| crystal | symmetry | system | method | calculated band gap [eV] | experimental value |
|---|---|---|---|---|---|
| Ca4Pd | Pm-3m, no. 221 | - | HISS | 0.00 | - |
| Cu2Al2SeS3 | C2, no. 5 | +2% uniaxial strain along [010] | B3PW91 | 3.12 | - |
| NaLi3TiS4 | P-43m, no. 215 | - | GW (G0W0 from HSE06) | 5.13 | - |
| Sr4Bi2O | I4mm, no. 107 | - | TM | 0.86 | - |
| Li5Se | P-62m, no. 189 | - | WC | 0.00 | - |
| HfPb2GeO8 | Cmm2, no. 35 | - | r2SCAN | 0.77 | - |
| Sc2InAlN4 | P2/m | +1.2% uniaxial strain along [100] | evGW0@PBEsol | 2.81 | - |
| HfScSi | Ima2, no. 46 | - | HSE06 | 0.00 | - |
| Mo2BGe | P63/mmc, no. 194 | - | SG4 | 0.00 | - |
| MgCd3S2Se2 | R3m, no. 160 | - | r2SCAN | 1.37 | - |
| CaCu2Te2 | P-3m1, no. 164 | - | HSE06 | 1.92 | - |
| ordered Mg0.5Zn0.5O | P-4m2, no. 115 | -1% uniaxial strain along [001] | rMGGAC | 2.70 | Mg0.5Zn0.5O (alloy, P63mc): band gap 4.5 eV (film) |
| CdAl2S4 | I4/m, no. 87 | - | r2SCAN | 2.42 | CdAl2S4 (tetragonal, I-4): band gap 4.2 eV (approximate) |
| YTlSe2 | P63/mmc | +1% biaxial strain in the (0001) plane | WC | 1.17 | - |
| ScAgSe2 | C2/m, no. 12 | - | r²SCAN+rVV10 | 1.41 | - |
| Rb2MgGeTe4 | I-42m, no. 121 | - | B3LYP | 1.99 | - |